{"compound": "RbBrF", "space_group": "I4/mmm", "method": "SevenNet-l3i5 (machine-learned potential)", "V/N [A^3/atom]": 28.6}
{"compound": "iron germanide", "space_group": "Pm-3m", "experiment": "FeGe (P213): volume = 12.89 Å³/atom (diffraction)", "method": "SCAN", "V/N [A^3/atom]": 11.5}